Computed values

- ordered AlAs$_{0.25}$Sb$_{0.75}$ (P3m1), +3% strain along the [0001] axis, no transverse cell relaxation: PBE0 calculated VBM–CBM gap 1.5 eV
- AlIn$_{3}$P$_{2}$Sb$_{2}$ (Cm): OFR2 energy of mixing ΔE$_{mix}$ (reference states: Al$_{2}$PSb and In$_{2}$PSb, both in space group Cm) 4.894 meV atom⁻¹
- ScYN$_{2}$ (P$\bar{3}$m1): PET-OMAD-S (machine-learned potential) atomic volume 13 Å³ per atom
- B4 ZnO, uniaxially strained by -0.5% along [1$\bar{1}$00]: PET-OMAD-S+D3(BJ) (machine-learned potential) (remark: without LO-TO splitting) highest-frequency Γ mode without LO–TO splitting 540 1/cm; vs experiment: ZnO (P63mc): highest zone-centre phonon = 552 cm⁻¹ (the silent B1 mode, at 10 K, by inelastic neutron scattering, on a single crystal)
- VGe (P2$_{1}$3): LAK density of states within about 0.4 eV of the Fermi energy 0.550 states/eV per atom
- TiIrCoGe (I$\bar{4}$m2): PET-OMat-S (machine-learned potential) atomic volume 14 Å³ per atom
- Li2MgGeTe4 (I-4): PET-MAD-S 1.6 (machine-learned potential) lowest q = 0 optical phonon frequency ν$_{opt}$ (minus sign if imaginary) 41.08 1/cm
- thortveitite (Sc$_{2}$Si$_{2}$O$_{7}$) (C2/m), at p = 6 GPa: GGA-PBEsol lowest q = 0 optical phonon frequency ν$_{opt}$ (minus sign if imaginary) 135.8 1/cm, Tr(κ$_{L}$)/3 at 300 K 7.710 W/m·K, lattice thermal conductivity (κ$_{xx}$ + κ$_{yy}$ + κ$_{zz}$)/3 at 300 K with one isotope per element 7.720 W/m·K; vs experiment: Sc2Si2O7 (C2/m) at ambient pressure: thermal conductivity = 9.3 W/(m K) (polycrystal, 295 K, steady-state thermoreflectance)
- NiSi2 (Fm-3m): PBEsol+DMFT maximum long-time d-shell magnetic moment in the paramagnetic phase 0.018 Bohr magnetons, largest instantaneous d-shell magnetic moment 0.971 Bohr magnetons, quasiparticle mass enhancement 1/Z 1.061
- Sc$_{2}$Ru$_{2}$Al (Immm), (001) biaxial strain, ε = +1.6%: HSE density of states within about 0.2 eV of the Fermi energy 0.426 states/eV per atom, E$_{strain}$ 7.675 meV atom⁻¹, mean in-plane stress σ$_{∥}$ (positive = tensile) 4.237 GPa
- In5GaP5As (P3m1): r²SCAN+SOC heat of formation -0.4 eV per atom
- Sr$_{3}$NbSn$_{2}$O$_{9}$ (P$\bar{3}$m1), in the unit cell of Ba$_{3}$NbSn$_{2}$O$_{9}$: r²SCAN-L density of states within about 0.4 eV of the Fermi energy 0.312 states/eV per atom
- ordered CGe$_{0.5}$Si$_{3.5}$ (Imm2): r²SCAN atomic volume 16 Å³ per atom
- AgAlS$_{2}$ (P3m1), (11$\bar{2}$0) biaxial strain, ε = +1.5%: r²SCAN calculated VBM–CBM gap 2.2 eV; vs experiment: unstrained AgAlS2 (chalcopyrite, I-42d): band gap = 3.13 eV
- NiAl$_{4}$ (R$\bar{3}$m), in the unit cell of AgAl$_{4}$: r²SCAN lowest q = 0 optical phonon frequency ν$_{opt}$ (minus sign if imaginary) 77.24 1/cm
- TaRh$_{2}$ (Cmmm), (001) biaxial strain, ε = -0.8%: PET-OMAD-S (machine-learned potential) atomic volume 15 Å³ per atom